Computed values

[PBE0@PBE] MoSSe (P3m1): calculated band gap = 1.77 eV; vs observed: MoSSe (P3m1): optical gap 1.78 eV (film, 1 layer, 0 K, photoluminescence of the neutral exciton)
[GGA-PBE] rutile SnO2: elastic constant C33 = 383.6 GPa, elastic constant C44 = 86.71 GPa, Poisson's ratio (Hill average) = 0.289, longitudinal speed of sound in a polycrystal = 6.594 km/s, transverse speed of sound in a polycrystal = 3.592 km/s, elastic Debye temperature = 514.2 K; vs observed: C33 449 GPa (single crystal, ultrasonic pulse superposition), C44 103.1 GPa (single crystal, 300 K), Poisson's ratio 0.29 (298 K), longitudinal speed of sound 7.05 km/s, transverse speed of sound 3.4 km/s (cassiterite, mean value for mineral), Debye temperature 570 K
[PBE+U] Ca2LaVO6 (P21/c): largest spin moment on one atom = 0.000 μB
[MACE-MPA-0 (machine-learned potential)] SnGe2SiO8 (Pm), -1.5% uniaxial strain along [010]: energy relative to the unstrained cell = 2.445 meV/atom, uniaxial stress, positive in tension = -5.275 GPa
[GGA-PBEsol] Ga5BP6 (Cm): lowest optical phonon at the zone centre (negative if imaginary) = 86.61 cm⁻¹, mean electronic relative permittivity = 10.93, long-wavelength refractive index (mean over directions) = 3.306
[PET-OMat-S (machine-learned potential)] MnFePt6 (P4/mmm): volume = 15.0 Å³/atom
[PBE+D3(BJ)] PbZnSnS4 (R3m), on the lattice of PbZnGeS4: mean distance to the nearest neighbour = 2.480 Å, mean distance from the Sn site to its 6 nearest neighbours = 2.584 Å
[GGA-PBEsol] NaSnFBr2 (P4/mmm): lowest optical phonon at the zone centre (negative if imaginary) = -86.56 cm⁻¹
[GGA-PBE] Fe3Co2Ni (Cmmm), -1.5% uniaxial strain along [010], other dimensions held: density of states within about 0.2 eV of the Fermi level = 0.967 states/eV per atom, spin polarisation near the Fermi level = -72.70 %, largest spin moment on one atom = 2.718 μB, energy relative to the unstrained cell = 2.443 meV/atom, uniaxial stress, positive in tension = -4.481 GPa
[SevenNet-l3i5 (machine-learned potential)] GeSi3 (Pmn21), +3% biaxial strain in the (010) plane, other dimensions held (remark: without LO-TO splitting): highest zone-center phonon frequency = 413 cm-1; vs observed: Si0.75Ge0.25 (diamond-type random alloy, Fd-3m): highest zone-centre phonon 502 cm⁻¹ (film, 300 K, Raman scattering)
[PET-MAD-S 1.6+D3(BJ) (machine-learned potential)] Cd6S5Se (P3m1): shear modulus (Hill average) = 14.02 GPa, Young's modulus (Hill average) = 39.04 GPa, elastic constant C11 = 80.73 GPa, elastic constant C12 = 54.39 GPa, elastic constant C13 = 45.55 GPa, elastic constant C33 = 90.36 GPa
[rVV10] 2H-WSe2, -2% biaxial strain in the (0001) plane (remark: doubtful): hole mass (harmonic mean over directions) = 1.015 m_e; vs observed: WSe2 (2H (Bernal-stacked) bilayer, P63/mmc): hole mass 0.38 m_e (few layers, 2 layers, scanning SET compressibility)
[PBE+D3(BJ)] CuBiSbCl (P3m1): volume = 29.4 Å³/atom
[GGA-PBEsol] BaZnCO3F2 (P63/m), -1.5% biaxial strain in the (10-10) plane: lattice constant c = 9.626 Å, density = 5.134 g/cm³, mean distance to the nearest neighbour = 1.744 Å, shortest distance from Zn to its first shell of neighbours = 2.006 Å, longest distance from Zn to its first shell of neighbours = 2.019 Å, strain normal to the (10-10) plane = 1.247 %; vs observed: unstrained BaZnCO3F2 (P63/m): a = 4.852, c = 9.854 Å (diffraction)
[GGA-PBEsol] Hf2ZrSn3N8 (P1) (remark: doubtful): formation energy = -0.60 eV/atom
[rev-vdW-DF2] B6N5P (R32), at 1 GPa: hole mass (harmonic mean over directions) = 0.457 m_e
[rVV10] GeSnO2 (P4mm): density = 5.517 g/cm³, mean distance to the nearest neighbour = 2.161 Å, lattice constant a = 3.773 Å, lattice constant c = 4.722 Å, mean distance from the Ge site to its 4 nearest neighbours = 2.133 Å
[MACE-MPA-0 (machine-learned potential)] Rb2NaSbI6 (P4/mmm) (remark: without LO-TO splitting): highest zone-center phonon frequency = 164 cm-1
[GGA-PBEsol] Mg14CuMnO16 (P4/mmm), -0.8% biaxial strain in the (001) plane: calculated band gap = 0.00 eV
[GGA-PBEsol] LuVCd (Fmm2): net magnetic moment = 0.00 μB/atom
[MACE-MPA-0+D3(BJ) (machine-learned potential)] cubic SrTiO3, -2.4% biaxial strain in the (110) plane: volume = 11.6 Å³/atom; vs observed: unstrained SrTiO3 (Pm-3m): volume 11.91 Å³/atom (diffraction)
[GGA-PBEsol] TiHf2NbO8 (Cmmm), +2.4% biaxial strain in the (001) plane, other dimensions held: largest spin moment on one atom = 0.515 μB, energy relative to the unstrained cell = 18.04 meV/atom, mean in-plane stress, positive in tension = 10.13 GPa
[PET-OMat-S (machine-learned potential)] CaYb (Pmmn) (remark: doubtful: it relaxed to a cell whose proportions differ from the given one's by over 8%; without LO-TO splitting): highest zone-center phonon frequency = 181 cm-1
[GGA-PBEsol] LuTaPtZn (P4mm), on the lattice of ScTaPtZn: density of states within about 0.2 eV of the Fermi level = 0.650 states/eV per atom, mean Fermi velocity = 3.970 10⁵ m/s